First-principles data

A neutral O vacancy in Y4Ga2O (space group I4/mmm) (35-atom cell) was studied in HSE06, where its density of states N(E) averaged over approximately EF ± 0.4 eV equals 0.308 states/eV per atom.
An atomically thin sheet of BiTeCl (bismuth tellurochloride) (space group P6₃mc) (1-layer slab) was studied in HSE06@PBE, where its calculated band gap equals 2.4 eV. Experiment gives bulk BiTeCl (polar hexagonal layered, P63mc) a band gap of 0.7 eV (optical spectroscopy).
Within PBEsol, HfPt₂Ni (space group P4/mmm) is found to have a density of states N(E) averaged over approximately EF ± 0.4 eV of 0.282 states/eV per atom.
The (100) face of SrTe₃ (space group P4̄2₁m) (7.8 Å thick film) was studied in HSE06, where its calculated direct band gap equals 1.774 eV.
CaPtCuGa₂ (space group I4̄m2) was studied in LDA, where its density of states N(E) averaged over approximately EF ± 0.2 eV equals 0.497 states/eV per atom.
B-site Al in CuBC₄N₄ (copper(I) tetracyanoborate) (space group P4̄3m) (1 out of 4) was studied in HSE06, where its calculated widest DOS gap near the Fermi level EF equals 4.575 eV and its calculated E_LUMO − E_HOMO equals 4.575 eV.
Within PET-OMAD-S (machine-learned potential), Nb-site W in ZrNbRuC (space group P6̄m2) (1 out of 8) is found to have an energy of substitution of 0.7 eV.
Within LDA, the (100) surface of UCu2Si2 (space group I4/mmm) (3.9 Å film) (remark: doubtful: the result may have an error that comes from the set-up or the analysis) is found to have a maximum local spin moment of 2.196 μ_B.
Within MACE-MPA-0 (machine-learned potential), Th4CuAg3As4O4 (space group I-42m) is found to have a volume of 18 A^3/atom.
Within r2SCAN, Sc3AsS2 (space group C2/m) is found to have a volume of 19 A^3/atom.
Within r2SCAN, BaCaPdO₃ (space group C2/c) is found to have an E_f of -2.2 eV per atom.
A neutral Se vacancy (site 5 of 6) in a sheet of TiSnSSe₃ (36-atom simulation cell) was studied in PBEsol (remark: doubtful), where its E_vac − EF equals 5.5 eV.
The (101̄1) face of Y₄Pd₂Ag (space group R3̄m) (4.2 Å thick film) was studied in HISS, where its E_vac − EF equals 2.5 eV.
The (110) face of Hf₂FeIn (space group P4/mmm) (6.4 Å thick film) was studied in mBEEF (remark: doubtful: it includes the strain energy of another functional's geometry), where its surface energy γ equals 1.6 J/m2.
Within SCAN+rVV10, neutral interstitial Ca in Ca₂TiO₄ (space group Fddd) (28-atom supercell, referenced to the pure elements) (remark: doubtful: it includes the strain energy of another functional's geometry) is found to have a defect formation enthalpy ΔHf of 2.9 eV.
Sc₂CoSi₂ (space group P4/mbm) was studied in MACE-MPA-0 (machine-learned potential), where its volume equals 16 A^3/atom.
Within MACE-MPA-0 (machine-learned potential), Pt₅Zn₃ (space group Cmmm) is found to have an E_f of -0.5 eV per atom.
The (110) face of Y₃AgCu₂ (space group P4/mmm) (7.4 Å thick film) was studied in N12 (remark: doubtful: it includes the strain energy of another functional's geometry), where its surface energy γ equals 1.2 J/m2.
Ta₄CoNiAl₆ (space group P2/m) was studied in r2SCAN, where its density equals 9.529 g/cm³, its mean nearest-neighbor separation equals 2.587 angstrom, its mean nearest-neighbour (NN) distance of nickel for a coordination number of 6 equals 2.455 angstrom and its mean nearest-neighbour (NN) distance of cobalt for a coordination number of 6 equals 2.443 angstrom.
CrTiZrN3 (space group I4mm) was studied in PET-OMat-S (machine-learned potential) (remark: without LO-TO splitting), where its maximum zone-center phonon frequency (no LO-TO splitting) equals 613 1/cm.
HfVGaN (space group P3̄m1) was studied in r2SCAN, where its density of states N(E) averaged over approximately EF ± 0.4 eV equals 0.490 states/eV per atom.
RuNi₅ (space group Pmmn) was studied in r2SCAN, where its volume equals 11 A^3/atom.
Within PBEsol, MnFePt2Ni8 (space group C2/m) is found to have an incompressibility of 226 GPa.
Al substituting for V in Sr3V2O8 (space group R-3m) (25% Al) was studied in r2SCAN+D3(BJ)-ATM, where its cell spin magnetic moment equals 2 μ_B.
CdZn₂Se₃ (space group Cc) was studied in GW (G0W0@r2SCAN), where its calculated band gap equals 2.1 eV.
The (100) surface of Li2HgSiSe4 (space group I-42m) (5.7 Å film) was studied in r2SCAN, where its surface energy γ equals 0.5 J/m2.
In₃GaNAs₃ (space group Cm) was studied in r2SCAN, where its volume equals 23 A^3/atom.
Within HSE06, KNaRu2O6 (space group C2/c) (remark: not the ground state) is found to have a magnetic moment of 0.2 μ_B/atom.
A neutral Se-on-Pd antisite in Ba4PdSeI2 (space group P2/m) (32-atom cell) was studied in r2SCAN, where its density of states N(E) averaged over approximately EF ± 0.4 eV equals 0.655 states/eV per atom.
The (100) face of WRh₂Cu (space group I4/mmm) (7.7 Å thick film) was studied in HSE06 (remark: doubtful: it includes the strain energy of another functional's geometry), where its surface energy γ equals 2.8 J/m2.
Within r2SCAN, anti-CdCl2-type Cs2O (space group R-3m) is found to have a cell length a of 4.204 angstrom, a cell parameter along the c axis of 20.22 angstrom, a density of 4.536 g/cm³, a mean nearest-neighbor separation of 2.861 angstrom and a closest atom–atom distance of 2.861 angstrom. Experimentally, Cs2O (R-3m) has a = 4.256, c = 18.99 Å (X-ray powder diffraction) and a density of 4.65 g/cm³ (hexagonal, 298 K).
CaAg₆Ga₄ (space group P6̄m2) was studied in LDA, where its density of states N(E) averaged over approximately EF ± 0.4 eV equals 0.358 states/eV per atom.